Compound, Space group, Case, Theory, Remark, Result, experiment
CaTiPb2O6, P4mm, +1.5% biaxial strain in the (001) plane, r²SCAN, -, unit-cell edge length a 3.964 angstrom; lattice constant c 8.901 angstrom; ρ 7.104 g/cm3; mean nearest-neighbor separation 2.080 angstrom; minimum first-shell coordination distance d_min of Ti 1.735 angstrom; maximum distance from Ti to its first-shell neighbors 1.735 angstrom, -
NbHf2TiO8, C222, -, HSEsol, -, theoretical band gap 1.40 eV, -
ZnSn2Mg3O6, P4mm, 1.5 GPa, DD-r2SCANH, -, theoretical smallest direct gap 3.360 eV, -
Nb3HfC2P2, P3m1, -, r2SCAN+rVV10+SOC, -, enthalpy of formation -1.04 eV/atom, -
NbW5Mo, Fmm2, -2% biaxial strain in the (010) plane, PET-OMat-S (machine-learned potential), -, energy relative to the unstrained structure 19.31 meV atom⁻¹; ⟨σ_∥⟩ (tension positive) -9.787 GPa, -
PtPdGe2S6, Cm, cell parameters taken from PdPtSi2S6, HSE06, -, theoretical band gap 2.10 eV, -
CuAu2, Cmcm, +1% biaxial strain parallel to (001), PET-MAD-S 1.6 (machine-learned potential), -, energy relative to the unstrained structure 1.172 meV atom⁻¹; ⟨σ_∥⟩ (tension positive) 1.177 GPa, -
C6H6In2F2Se4, P-1, 1 GPa, r2SCAN+D3(BJ)-ATM+SOC, -, electron band mass 0.70 mₑ, -
Na2O, R-3m, -, PBEsol, -, enthalpy of formation -1.13 eV/atom, "Na2O (C1 (antifluorite), Fm-3m): formation enthalpy = -1.444 eV/atom (298 K)"
GaMoTi4, P4/mcc, -, r²SCAN, -, enthalpy of formation -0.07 eV/atom, -
Rh2FeGe, I4/mmm, ++− spin pattern, LDA, -, D(E) averaged from about 0.4 eV below to about 0.4 eV above E_F 1.060 states/eV per atom; spin polarization near the Fermi level -11.18 %; largest on-site spin moment 2.713 μB; energy referenced to the calculation started from parallel spins 62.86 meV per Fe atom, -
tetragonal BiOBr, P4/nmm, -3% biaxial strain in the (001) plane, r2SCAN+D3(BJ), -, strong optical absorption onset E_onset at 10 μm⁻¹ 4.021 eV; reflectance at 589 nm 19.97 %; refractive index n (λ = 589 nm) 2.616; absorption index k at 589 nm 0.000; refractive index n (λ = 193 nm) 2.214; absorption index k at 193 nm 2.222, "BiOBr (layered BiOBr, P4/nmm): refractive index = 2.2 (nanostructure, at 1550 nm, in the basal plane, spectral ellipsometry)"
Ti3C2, P-3m1, -, optB88-vdW, -, D(E) averaged from about 0.2 eV below to about 0.2 eV above E_F 0.662 states/eV per atom, -
Sr2SnO4, P42/ncm, +1.2% biaxial strain in the (001) plane, PBEsol, -, V/N 15.1 Å3/atom, -
ScZn2AgSe4, Pm, -, PBEsol, -, enthalpy of formation -0.75 eV/atom, -
Au2CdSiS3Se, Cm, -, PBEsol, -, bulk elastic modulus 49 GPa, -
TiZnF6, Fm-3m, 16 GPa, HSE06, -, theoretical smallest direct gap 6.487 eV, -
PNbO4, C2/c, -, r²SCAN, -, enthalpy of formation -2.25 eV/atom, -
InNiRhMn, Pmmm, -, r²SCAN, -, enthalpy of formation -0.35 eV/atom, -
In2Au4SbBi, Fmmm, -, WC, doubtful, D(E) averaged from about 0.2 eV below to about 0.2 eV above E_F 0.431 states/eV per atom, -
Cu4La4O4SSe3, P4mm, uniaxial [110] strain of +1.6%, MS1, -, theoretical band gap 1.75 eV, -
Zr2La2O7 pyrochlore, -, -, HISS, -, electron band mass 0.84 mₑ, -
GaHf4GeC2, P-6m2, -, HSE06, -, V/N 16.1 Å3/atom, -
Pb2CaBa3O9, P-3m1, -, r²SCAN, -, D(E) averaged from about 0.4 eV below to about 0.4 eV above E_F 0.846 states/eV per atom, -